{"formula": "Lu₂H₂TeSe", "sg": "Pmc2₁", "xc": "rev-vdW-DF2", "mean atomic volume [Å3/atom]": 16.8}
{"formula": "AgCuSe (copper silver selenide)", "sg": "Cmcm", "xc": "DFT-r2SCAN", "mean atomic volume [Å3/atom]": 20.0, "observed": "AgCuSe (Pmmn): volume = 17.57 Å³/atom (diffraction)"}
{"formula": "SrLaNi₂As₂", "sg": "P6₃/mmc", "xc": "DFT-r2SCAN", "mean atomic volume [Å3/atom]": 21.1}
{"formula": "CsKCrI₅", "sg": "P4₂mc", "xc": "DFT-r2SCAN", "mean atomic volume [Å3/atom]": 46.2}